DFT results

WC run on monoclinic ordered Zr₀.₂₅Ti₀.₇₅Si [Cm, monoclinic], -2% uniaxial deformation along [100] finished: mean atomic volume = 15.3 A^3/atom
r²SCAN run on trigonal CaCd₂Sb₂ [P-3m1, trigonal], pressurized to 2 GPa finished: mean atomic volume = 27.8 A^3/atom [measured: CaCd2Sb2 (P-3m1) at ambient pressure: volume 28.44 Å³/atom (diffraction)]
PET-OMat-S+D3(BJ) (machine-learned potential) run on orthorhombic Li₃SbSe₂S₂ [Fmm2, orthorhombic] finished: mean atomic volume = 22.3 A^3/atom
GGA-PBEsol run on Hf3Sn [Pm-3m] finished: mean atomic volume = 21.0 A^3/atom
WC run on trigonal Lu₂N [P-3m1, trigonal] finished: mean atomic volume = 18.3 A^3/atom
BLYP run on monoclinic Ca₂PdPtH₈ [C2/m, monoclinic] finished: mean atomic volume = 11.7 A^3/atom
r²SCAN run on orthorhombic beryllium silicon nitride, pressurized to 10 GPa finished: mean atomic volume = 8.0 A^3/atom [measured: BeSiN2 (Pna21) at ambient pressure: volume 8.36 Å³/atom (diffraction)]
HISS run on tetragonal ZrPdNiSi₂ [I-4m2, tetragonal] finished: mean atomic volume = 14.5 A^3/atom
SOGGA run on Ca3W2O9 [R-3m] finished: mean atomic volume = 11.8 A^3/atom
GGA-PBEsol run on rhombohedral In₅NP₂As₂ [R3m, rhombohedral], -2.4% isotropic strain within the (0001) plane finished: mean atomic volume = 23.6 A^3/atom
r²SCAN run on monoclinic Hg₃Se₂S [Cm, monoclinic] finished: mean atomic volume = 28.4 A^3/atom
rev-vdW-DF2 run on tetragonal VWMo₂Si₈ [P4/mmm, tetragonal] finished: mean atomic volume = 13.4 A^3/atom